At the r2SCAN level, spinel MgSc2Te4 shows a lattice thermal conductivity along a at 300 K by the Boltzmann equation in r2SCAN of 4.05 W/(m K), a lattice thermal conductivity along b at 300 K by the Boltzmann equation in r2SCAN of 4.05 W/(m K), a lattice thermal conductivity along c at 300 K by the Boltzmann equation in r2SCAN of 4.05 W/(m K), a free path beyond which half of the heat is carried at 300 K by the Boltzmann equation in r2SCAN of 92.9 nm, a mean lattice thermal conductivity with one isotope of each element at 300 K by the Boltzmann equation in r2SCAN of 4.13 W/(m K) and a share of the heat-carrying phonons' scattering that is by four-phonon collisions at 300 K by the Boltzmann equation in r2SCAN of 11.5 %.
According to r2SCAN, CdSiAsP (space group I2_12_12_1, orthorhombic) has a lattice thermal conductivity along a at 300 K by the Boltzmann equation in r2SCAN of 9.20 W/(m K), a lattice thermal conductivity along b at 300 K by the Boltzmann equation in r2SCAN of 8.82 W/(m K), a lattice thermal conductivity along c at 300 K by the Boltzmann equation in r2SCAN of 8.38 W/(m K), a free path beyond which half of the heat is carried at 300 K by the Boltzmann equation in r2SCAN of 307.9 nm, a mean lattice thermal conductivity with one isotope of each element at 300 K by the Boltzmann equation in r2SCAN of 8.94 W/(m K) and a share of the heat-carrying phonons' scattering that is by four-phonon collisions at 300 K by the Boltzmann equation in r2SCAN of 10.9 %.
According to r2SCAN+rVV10, In2TeSe4 (space group I4/m, tetragonal) has a lattice thermal conductivity along a at 300 K by the Boltzmann equation in r2SCAN of 2.93 W/(m K), a lattice thermal conductivity along b at 300 K by the Boltzmann equation in r2SCAN of 2.93 W/(m K), a lattice thermal conductivity along c at 300 K by the Boltzmann equation in r2SCAN of 3.94 W/(m K), a free path beyond which half of the heat is carried at 300 K by the Boltzmann equation in r2SCAN of 50.4 nm, a mean lattice thermal conductivity with one isotope of each element at 300 K by the Boltzmann equation in r2SCAN of 3.30 W/(m K) and a share of the heat-carrying phonons' scattering that is by four-phonon collisions at 300 K by the Boltzmann equation in r2SCAN of 11.3 %.
At the r2SCAN+rVV10 level, In4Se3S (space group P63mc) shows a lattice thermal conductivity along a at 300 K by the Boltzmann equation in r2SCAN of 11.09 W/(m K), a lattice thermal conductivity along b at 300 K by the Boltzmann equation in r2SCAN of 11.09 W/(m K), a lattice thermal conductivity along c at 300 K by the Boltzmann equation in r2SCAN of 0.85 W/(m K), a free path beyond which half of the heat is carried at 300 K by the Boltzmann equation in r2SCAN of 79.9 nm, a mean lattice thermal conductivity with one isotope of each element at 300 K by the Boltzmann equation in r2SCAN of 7.82 W/(m K) and a share of the heat-carrying phonons' scattering that is by four-phonon collisions at 300 K by the Boltzmann equation in r2SCAN of 14.7 %.
At the r2SCAN level, Cd3ZnO4 (space group Pmn2_1, orthorhombic) shows a lattice thermal conductivity along a at 300 K by the Boltzmann equation in r2SCAN of 6.49 W/(m K), a lattice thermal conductivity along b at 300 K by the Boltzmann equation in r2SCAN of 5.68 W/(m K), a lattice thermal conductivity along c at 300 K by the Boltzmann equation in r2SCAN of 8.24 W/(m K), a free path beyond which half of the heat is carried at 300 K by the Boltzmann equation in r2SCAN of 26.7 nm, a mean lattice thermal conductivity with one isotope of each element at 300 K by the Boltzmann equation in r2SCAN of 7.00 W/(m K) and a share of the heat-carrying phonons' scattering that is by four-phonon collisions at 300 K by the Boltzmann equation in r2SCAN of 15.0 %.
Experimentally, CdGeP2 (I-42d) has a thermal conductivity of 11 W/(m K) (298 K) and a thermal conductivity of 0.11 W/(cm K) (polycrystal, 298.2 K, n-type, stoichiometric). At the r2SCAN level, chalcopyrite cadmium germanium phosphide shows a lattice thermal conductivity along a at 300 K by the Boltzmann equation in r2SCAN of 14.07 W/(m K), a lattice thermal conductivity along b at 300 K by the Boltzmann equation in r2SCAN of 14.07 W/(m K), a lattice thermal conductivity along c at 300 K by the Boltzmann equation in r2SCAN of 14.02 W/(m K), a free path beyond which half of the heat is carried at 300 K by the Boltzmann equation in r2SCAN of 341.4 nm, a mean lattice thermal conductivity with one isotope of each element at 300 K by the Boltzmann equation in r2SCAN of 14.55 W/(m K) and a share of the heat-carrying phonons' scattering that is by four-phonon collisions at 300 K by the Boltzmann equation in r2SCAN of 11.3 %.
According to r2SCAN, BaTe2 (barium ditelluride) (space group I4/mcm, tetragonal) has a lattice thermal conductivity along a at 300 K by the Boltzmann equation in r2SCAN of 1.42 W/(m K), a lattice thermal conductivity along b at 300 K by the Boltzmann equation in r2SCAN of 1.42 W/(m K), a lattice thermal conductivity along c at 300 K by the Boltzmann equation in r2SCAN of 1.39 W/(m K), a free path beyond which half of the heat is carried at 300 K by the Boltzmann equation in r2SCAN of 9.4 nm, a mean lattice thermal conductivity with one isotope of each element at 300 K by the Boltzmann equation in r2SCAN of 1.42 W/(m K) and a share of the heat-carrying phonons' scattering that is by four-phonon collisions at 300 K by the Boltzmann equation in r2SCAN of 9.5 %.
At the r2SCAN+rVV10 level, clinopyroxene magnesium metagermanate (space group C2/c, monoclinic) shows a lattice thermal conductivity along a at 300 K by the Boltzmann equation in r2SCAN of 12.07 W/(m K), a lattice thermal conductivity along b at 300 K by the Boltzmann equation in r2SCAN of 10.92 W/(m K), a lattice thermal conductivity along c at 300 K by the Boltzmann equation in r2SCAN of 18.07 W/(m K), a free path beyond which half of the heat is carried at 300 K by the Boltzmann equation in r2SCAN of 82.0 nm, a mean lattice thermal conductivity with one isotope of each element at 300 K by the Boltzmann equation in r2SCAN of 14.42 W/(m K) and a share of the heat-carrying phonons' scattering that is by four-phonon collisions at 300 K by the Boltzmann equation in r2SCAN of 3.1 %.
At the r2SCAN level, SrCa3O4 (space group Pm-3m, cubic) shows a lattice thermal conductivity along a at 300 K by the Boltzmann equation in r2SCAN of 11.02 W/(m K), a lattice thermal conductivity along b at 300 K by the Boltzmann equation in r2SCAN of 11.02 W/(m K), a lattice thermal conductivity along c at 300 K by the Boltzmann equation in r2SCAN of 11.02 W/(m K), a free path beyond which half of the heat is carried at 300 K by the Boltzmann equation in r2SCAN of 72.9 nm, a mean lattice thermal conductivity with one isotope of each element at 300 K by the Boltzmann equation in r2SCAN of 11.10 W/(m K) and a share of the heat-carrying phonons' scattering that is by four-phonon collisions at 300 K by the Boltzmann equation in r2SCAN of 9.0 %.
When Zr3Ni3Sb4 (I-43d) is measured, the thermal conductivity is 4.588 W/(m K) (300 K) and the thermal conductivity is 4.3 W/(m K) (polycrystal, 295 K, measured total thermal conductivity). At the r2SCAN level, Zr3Ni3Sb4 (space group I-43d, cubic) shows a lattice thermal conductivity along a at 300 K by the Boltzmann equation in r2SCAN of 3.82 W/(m K), a lattice thermal conductivity along b at 300 K by the Boltzmann equation in r2SCAN of 3.82 W/(m K), a lattice thermal conductivity along c at 300 K by the Boltzmann equation in r2SCAN of 3.82 W/(m K), a free path beyond which half of the heat is carried at 300 K by the Boltzmann equation in r2SCAN of 27.8 nm, a share of the heat-carrying phonons' scattering that is by four-phonon collisions at 300 K by the Boltzmann equation in r2SCAN of 5.0 % and a lattice thermal conductivity in r2SCAN at 300 K in the best direction of 3.82 W/(m K).
At the r2SCAN+rVV10 level, tetradymite Bi2Te2S shows a lattice thermal conductivity along a at 300 K by the Boltzmann equation in r2SCAN of 2.73 W/(m K), a lattice thermal conductivity along b at 300 K by the Boltzmann equation in r2SCAN of 2.73 W/(m K), a lattice thermal conductivity along c at 300 K by the Boltzmann equation in r2SCAN of 0.78 W/(m K), a free path beyond which half of the heat is carried at 300 K by the Boltzmann equation in r2SCAN of 33.1 nm, a mean lattice thermal conductivity with one isotope of each element at 300 K by the Boltzmann equation in r2SCAN of 2.09 W/(m K) and a share of the heat-carrying phonons' scattering that is by four-phonon collisions at 300 K by the Boltzmann equation in r2SCAN of 10.5 %.
At the r2SCAN+rVV10 level, MgGeP2 (space group I-42d) shows a lattice thermal conductivity along a at 300 K by the Boltzmann equation in r2SCAN of 21.69 W/(m K), a lattice thermal conductivity along b at 300 K by the Boltzmann equation in r2SCAN of 21.69 W/(m K), a lattice thermal conductivity along c at 300 K by the Boltzmann equation in r2SCAN of 24.85 W/(m K), a free path beyond which half of the heat is carried at 300 K by the Boltzmann equation in r2SCAN of 186.1 nm, a mean lattice thermal conductivity with one isotope of each element at 300 K by the Boltzmann equation in r2SCAN of 23.94 W/(m K) and a share of the heat-carrying phonons' scattering that is by four-phonon collisions at 300 K by the Boltzmann equation in r2SCAN of 6.9 %.
At the r2SCAN+rVV10 level, Ho2O2S (holmium oxysulfide) (space group P-3m1, trigonal) shows a lattice thermal conductivity along a at 300 K by the Boltzmann equation in r2SCAN of 20.06 W/(m K), a lattice thermal conductivity along b at 300 K by the Boltzmann equation in r2SCAN of 20.06 W/(m K), a lattice thermal conductivity along c at 300 K by the Boltzmann equation in r2SCAN of 13.43 W/(m K), a free path beyond which half of the heat is carried at 300 K by the Boltzmann equation in r2SCAN of 65.9 nm, a mean lattice thermal conductivity with one isotope of each element at 300 K by the Boltzmann equation in r2SCAN of 17.90 W/(m K) and a share of the heat-carrying phonons' scattering that is by four-phonon collisions at 300 K by the Boltzmann equation in r2SCAN of 4.1 %.
In the lab, Lu2SiO5 (C2/c) shows a thermal conductivity of 4.9 W/(m K) (monoclinic, single crystal, 303 K, undoped). According to r2SCAN, X2-lutetium oxyorthosilicate (space group C2/c, monoclinic) has a lattice thermal conductivity along a at 300 K by the Boltzmann equation in r2SCAN of 3.66 W/(m K), a lattice thermal conductivity along b at 300 K by the Boltzmann equation in r2SCAN of 3.71 W/(m K), a lattice thermal conductivity along c at 300 K by the Boltzmann equation in r2SCAN of 3.40 W/(m K), a free path beyond which half of the heat is carried at 300 K by the Boltzmann equation in r2SCAN of 35.4 nm, a mean lattice thermal conductivity with one isotope of each element at 300 K by the Boltzmann equation in r2SCAN of 3.53 W/(m K) and a share of the heat-carrying phonons' scattering that is by four-phonon collisions at 300 K by the Boltzmann equation in r2SCAN of 6.7 %.
At the r2SCAN level, Ba3W2O9 (space group R-3c, rhombohedral) shows a lattice thermal conductivity along a at 300 K by the Boltzmann equation in r2SCAN of 1.39 W/(m K), a lattice thermal conductivity along b at 300 K by the Boltzmann equation in r2SCAN of 1.39 W/(m K), a lattice thermal conductivity along c at 300 K by the Boltzmann equation in r2SCAN of 1.70 W/(m K), a free path beyond which half of the heat is carried at 300 K by the Boltzmann equation in r2SCAN of 7.4 nm, a mean lattice thermal conductivity with one isotope of each element at 300 K by the Boltzmann equation in r2SCAN of 1.50 W/(m K) and a share of the heat-carrying phonons' scattering that is by four-phonon collisions at 300 K by the Boltzmann equation in r2SCAN of 12.1 %.
At the r2SCAN level, Cd2TiO4 (space group P4_322, tetragonal) shows a lattice thermal conductivity along a at 300 K by the Boltzmann equation in r2SCAN of 3.67 W/(m K), a lattice thermal conductivity along b at 300 K by the Boltzmann equation in r2SCAN of 3.67 W/(m K), a lattice thermal conductivity along c at 300 K by the Boltzmann equation in r2SCAN of 3.69 W/(m K), a free path beyond which half of the heat is carried at 300 K by the Boltzmann equation in r2SCAN of 69.1 nm, a mean lattice thermal conductivity with one isotope of each element at 300 K by the Boltzmann equation in r2SCAN of 3.70 W/(m K) and a share of the heat-carrying phonons' scattering that is by four-phonon collisions at 300 K by the Boltzmann equation in r2SCAN of 7.7 %.
According to r2SCAN, Mg2ZnAs2 (space group P3m1, trigonal) has a lattice thermal conductivity along a at 300 K by the Boltzmann equation in r2SCAN of 2.07 W/(m K), a lattice thermal conductivity along b at 300 K by the Boltzmann equation in r2SCAN of 2.07 W/(m K), a lattice thermal conductivity along c at 300 K by the Boltzmann equation in r2SCAN of 1.21 W/(m K), a free path beyond which half of the heat is carried at 300 K by the Boltzmann equation in r2SCAN of 8.5 nm, a mean lattice thermal conductivity with one isotope of each element at 300 K by the Boltzmann equation in r2SCAN of 1.80 W/(m K) and a share of the heat-carrying phonons' scattering that is by four-phonon collisions at 300 K by the Boltzmann equation in r2SCAN of 12.0 %.
According to r2SCAN, Ga2SiTe (space group I-42d, tetragonal) has a lattice thermal conductivity along a at 300 K by the Boltzmann equation in r2SCAN of 12.26 W/(m K), a lattice thermal conductivity along b at 300 K by the Boltzmann equation in r2SCAN of 12.26 W/(m K), a lattice thermal conductivity along c at 300 K by the Boltzmann equation in r2SCAN of 10.92 W/(m K), a free path beyond which half of the heat is carried at 300 K by the Boltzmann equation in r2SCAN of 156.7 nm, a mean lattice thermal conductivity with one isotope of each element at 300 K by the Boltzmann equation in r2SCAN of 12.20 W/(m K) and a share of the heat-carrying phonons' scattering that is by four-phonon collisions at 300 K by the Boltzmann equation in r2SCAN of 9.4 %.
According to r2SCAN, SnTaO3 (space group C2) (remark: without scattering by electrons) has a lattice thermal conductivity along a at 300 K by the Boltzmann equation in r2SCAN of 3.81 W/(m K), a lattice thermal conductivity along b at 300 K by the Boltzmann equation in r2SCAN of 3.95 W/(m K), a lattice thermal conductivity along c at 300 K by the Boltzmann equation in r2SCAN of 2.23 W/(m K), a mean lattice thermal conductivity with one isotope of each element at 300 K by the Boltzmann equation in r2SCAN of 3.33 W/(m K) and a lattice thermal conductivity in its best direction at 300 K by the Boltzmann equation in r2SCAN of 3.95 W/(m K).
According to r2SCAN, Zn4Te3S (space group R3m) has a lattice thermal conductivity along a at 300 K by the Boltzmann equation in r2SCAN of 6.50 W/(m K), a lattice thermal conductivity along b at 300 K by the Boltzmann equation in r2SCAN of 6.50 W/(m K), a lattice thermal conductivity along c at 300 K by the Boltzmann equation in r2SCAN of 6.51 W/(m K), a free path beyond which half of the heat is carried at 300 K by the Boltzmann equation in r2SCAN of 114.1 nm, a mean lattice thermal conductivity with one isotope of each element at 300 K by the Boltzmann equation in r2SCAN of 6.63 W/(m K) and a share of the heat-carrying phonons' scattering that is by four-phonon collisions at 300 K by the Boltzmann equation in r2SCAN of 16.0 %.
At the r2SCAN level, Ca3GaN3 (space group P6_3/m, hexagonal) shows a lattice thermal conductivity along a at 300 K by the Boltzmann equation in r2SCAN of 6.92 W/(m K), a lattice thermal conductivity along b at 300 K by the Boltzmann equation in r2SCAN of 6.92 W/(m K), a lattice thermal conductivity along c at 300 K by the Boltzmann equation in r2SCAN of 8.84 W/(m K), a free path beyond which half of the heat is carried at 300 K by the Boltzmann equation in r2SCAN of 50.7 nm, a mean lattice thermal conductivity with one isotope of each element at 300 K by the Boltzmann equation in r2SCAN of 7.65 W/(m K) and a share of the heat-carrying phonons' scattering that is by four-phonon collisions at 300 K by the Boltzmann equation in r2SCAN of 3.4 %.
At the r2SCAN level, Dy3GaTe2 (space group Immm, orthorhombic) (remark: without scattering by electrons; metallic, and in good metals electrons carry most of the heat; the lattice part leaves out scattering by electrons, so may be too high) shows a lattice thermal conductivity along a at 300 K by the Boltzmann equation in r2SCAN of 10.44 W/(m K), a lattice thermal conductivity along b at 300 K by the Boltzmann equation in r2SCAN of 11.31 W/(m K), a lattice thermal conductivity along c at 300 K by the Boltzmann equation in r2SCAN of 9.01 W/(m K), a mean lattice thermal conductivity with one isotope of each element at 300 K by the Boltzmann equation in r2SCAN of 10.42 W/(m K) and a lattice thermal conductivity in its best direction at 300 K by the Boltzmann equation in r2SCAN of 11.31 W/(m K).
At the r2SCAN+rVV10 level, NaZn2InTe4 (space group I-42m, tetragonal) shows a lattice thermal conductivity along a at 300 K by the Boltzmann equation in r2SCAN of 1.82 W/(m K), a lattice thermal conductivity along b at 300 K by the Boltzmann equation in r2SCAN of 1.82 W/(m K), a lattice thermal conductivity along c at 300 K by the Boltzmann equation in r2SCAN of 1.45 W/(m K), a free path beyond which half of the heat is carried at 300 K by the Boltzmann equation in r2SCAN of 17.8 nm, a mean lattice thermal conductivity with one isotope of each element at 300 K by the Boltzmann equation in r2SCAN of 1.72 W/(m K) and a share of the heat-carrying phonons' scattering that is by four-phonon collisions at 300 K by the Boltzmann equation in r2SCAN of 23.0 %.
Experimentally, La2O2S (P-3m1) has a thermal conductivity of 0.05 W/(cm K) (hexagonal, single crystal). According to r2SCAN, hexagonal lanthanum oxysulfide (space group P-3m1, trigonal) has a lattice thermal conductivity along a at 300 K by the Boltzmann equation in r2SCAN of 11.69 W/(m K), a lattice thermal conductivity along b at 300 K by the Boltzmann equation in r2SCAN of 11.69 W/(m K), a lattice thermal conductivity along c at 300 K by the Boltzmann equation in r2SCAN of 8.61 W/(m K), a free path beyond which half of the heat is carried at 300 K by the Boltzmann equation in r2SCAN of 74.0 nm, a mean lattice thermal conductivity with one isotope of each element at 300 K by the Boltzmann equation in r2SCAN of 10.68 W/(m K) and a share of the heat-carrying phonons' scattering that is by four-phonon collisions at 300 K by the Boltzmann equation in r2SCAN of 3.9 %.